r2SCAN+rVV10 predicts that Sn2MgCaTe4 (P4mm) has an E_form of -0.83 eV per atom. HSE06 gives Al3AuFe3Cs4H18 (P-1) a computed VBM–CBM gap of 3.16 eV. r2SCAN gives MoNb2Se (P4mm) a computed VBM–CBM gap of 0.00 eV. r2SCAN+rVV10 predicts that the (001) surface of Ga2TlKTe3 (C2/m) has a surface energy σ of 0.29 J m-2. the Bethe-Salpeter equation (on r2SCAN's bands) predicts that cuprite Cu2O has a BSE-calculated electron–hole binding energy of the lowest-lying spin-singlet exciton of 0.085 eV, a singlet–triplet exchange splitting of the lowest exciton of 29.7 meV and an energy difference ΔE between the first non-dark singlet state and the lowest singlet state of 85 meV. When it is measured, the exciton binding energy is 150 meV, or 0.15 eV (cuprite). HSE06 gives VSbO3 (R-3) a computed VBM–CBM gap of 2.62 eV. r2SCAN, at 300 K with vibrations predicts that Os4Ni2Sc3 (I41/amd) has a mean atomic volume at T = 300 K (r²SCAN, lattice vibrations included) of 15.72 A^3/atom. r2SCAN+rVV10 predicts that N2S4O2 (P-1) has an E_form of -0.11 eV per atom. G0W0 with spin-orbit coupling gives Ta2Ca2O7 (Imma) a computed VBM–CBM gap of 5.33 eV. r2SCAN predicts that PbDy2N (P63/mmc) has an atomic volume of 21.1 A^3/atom. an optimally tuned hybrid predicts that BeCaO2 (I-42d) has a computed VBM–CBM gap of 7.98 eV. HSE06 gives Ba2AlTaO6 (Fm-3m) a computed VBM–CBM gap of 5.23 eV. HSE06 gives delafossite CuRhO2 (R-3m) an E_form of -0.82 eV per atom. r2SCANh gives NaTaO3 (R-3c) an E_form of -2.90 eV per atom. Experimentally, NaTaO3 (orthorhombic perovskite, Pnma) has a formation enthalpy of -1378 kJ/mol (powder, 298 K, oxide melt solution calorimetry with thermochemical cycle). r2SCAN gives Zn13Rb (Fm-3c) an E_form of -0.08 eV per atom. Boltzmann equation in r2SCAN predicts that MnCrV2Si (Cm) has a fraction of the phonon thermal conductivity carried by interband tunneling at 300 K (r2SCAN BTE) of 0.00 % and a r2SCAN BTE mode-averaged phonon linewidth normalized by frequency at 300 K of 0.20 %.